DFT results

r2SCAN+rVV10 run on monoclinic Hf3MoSSe5Te2 [Pm, no. 6] finished: atomic volume = 24.8 Å³/atom
r²SCAN run on trigonal Tl2S [P-3m1, no. 164] finished: atomic volume = 31.9 Å³/atom; vs measured: volume 28.71 Å³/atom (diffraction)